{"compound": "rock-salt TaC", "space_group": "Fm-3m", "system": "(001) surface, 4.4 Å film", "method": "revPBE", "work function [eV]": 3.17, "expt.": "work function 4.3 eV ((001) face, experiment quoted from Aizawa)"}
{"compound": "Ta2O5(010) surface", "space_group": "Cmmm", "system": "19.7 Å film", "method": "DFT (PBE)", "ionization energy [eV]": 5.61}